Simulation summary

DFT (r2SCAN) predicts that hexagonal AlAu2 (P63/mmc) (remark: doubtful: it relaxed to a cell whose proportions differ from the given one's by over 8%; without LO-TO splitting) has a highest optical phonon frequency at Γ of 302 cm^-1. DFT (LDA) predicts that hexagonal CsIBr2 (P63/mmc) (remark: without LO-TO splitting) has a highest optical phonon frequency at Γ of 214 cm^-1. DFT (PBEsol) gives rhombohedral GaBiF6 (R-3) (remark: without LO-TO splitting) a highest optical phonon frequency at Γ of 573 cm^-1. DFT (r2SCAN) predicts that rhombohedral Al2Ga2BP5 (R3m) (remark: without LO-TO splitting) has a highest optical phonon frequency at Γ of 725 cm^-1. As measured, unstrained SnS2 (P-3m1) has a highest zone-centre phonon of 339 cm⁻¹ (single crystal, room-temperature far-infrared reflectivity). HSE06+D3 predicts that 2H-SnS2 (P-3m1) (-1.6% biaxial strain in the (10-10) plane) (remark: without LO-TO splitting) has a highest optical phonon frequency at Γ of 357 cm^-1. MACE-MPA-0 (machine-learned potential) predicts that tetragonal PbAl4Co5 (P4/mmm) (remark: without LO-TO splitting) has a highest optical phonon frequency at Γ of 349 cm^-1. hybrid DFT (HSE06) gives monoclinic SnSi3Ge6 (Cm) (at 2 GPa) (remark: without LO-TO splitting) a highest optical phonon frequency at Γ of 418 cm^-1. B3LYP+SOC gives Rb2CdF2Br2 (I4/mmm) (on the lattice of Rb2CdF2Cl2) (remark: without LO-TO splitting) a highest optical phonon frequency at Γ of 276 cm^-1. DFT (r2SCAN) predicts that tetragonal CuRhZn4 (I4/mmm) (remark: without LO-TO splitting) has a highest optical phonon frequency at Γ of 289 cm^-1. DFT (PBEsol) predicts that tetragonal Al2Co3Zn (P4/mmm) (remark: without LO-TO splitting) has a highest optical phonon frequency at Γ of 399 cm^-1. hybrid DFT (HSE06) gives cubic NbAlO4 (F-43m) (remark: without LO-TO splitting) a highest optical phonon frequency at Γ of 1065 cm^-1. DFT (r2SCAN) predicts that hexagonal Zn2Ba2SiGe (P-6m2) (lattice fixed to that of Ba2Zn2SiSn) (remark: without LO-TO splitting) has a highest optical phonon frequency at Γ of 213 cm^-1. DFT (r2SCAN) predicts that cubic SnFeRuZr (F-43m) (+1.6% axial strain in the [110] direction) (remark: without LO-TO splitting) has a highest optical phonon frequency at Γ of 230 cm^-1. vdW-DF-cx predicts that Mg2C (Fm-3m) (+1.5% biaxial strain in the (001) plane) (remark: without LO-TO splitting) has a highest optical phonon frequency at Γ of 373 cm^-1. DFT (PBEsol) predicts that Li2Ga (Cmcm) (+2% uniaxial strain along [010], other dimensions held) (remark: without LO-TO splitting) has a highest optical phonon frequency at Γ of 412 cm^-1. hybrid DFT (HSE06) predicts that orthorhombic InTi2Hf (Pmmm) (remark: without LO-TO splitting) has a highest optical phonon frequency at Γ of 214 cm^-1. hybrid DFT (HSE06) gives Ca2O2Cl3 (C2/m) (-3% uniaxial strain along [100]) (remark: without LO-TO splitting) a highest optical phonon frequency at Γ of 1229 cm^-1. PET-OMAD-S+D3(BJ) (machine-learned potential) predicts that SrCuYSe3 (P21/m) (remark: without LO-TO splitting) has a highest optical phonon frequency at Γ of 221 cm^-1. DFT (r2SCAN) gives rhombohedral InB4NAs4 (R3m) (remark: without LO-TO splitting) a highest optical phonon frequency at Γ of 945 cm^-1. hybrid DFT (HSE06) predicts that rhombohedral Zn3MgS4 (R3m) (remark: without LO-TO splitting) has a highest optical phonon frequency at Γ of 392 cm^-1. DFT (r2SCAN) gives CuAu-ordered GaAlAs2 (P-4m2) (at 4 GPa) (remark: without LO-TO splitting) a highest optical phonon frequency at Γ of 395 cm^-1. DFT (r2SCAN) gives trigonal Nb3TiC2P2 (P3m1) (remark: without LO-TO splitting) a highest optical phonon frequency at Γ of 611 cm^-1. DFT (PBEsol) gives monoclinic Zn2SnHgTe4 (C2/m) (remark: without LO-TO splitting) a highest optical phonon frequency at Γ of 144 cm^-1. DFT (PBEsol) gives tetragonal InAgMg2Se4 (I-42m) (-0.75% biaxial strain parallel to (100)) (remark: without LO-TO splitting) a highest optical phonon frequency at Γ of 280 cm^-1.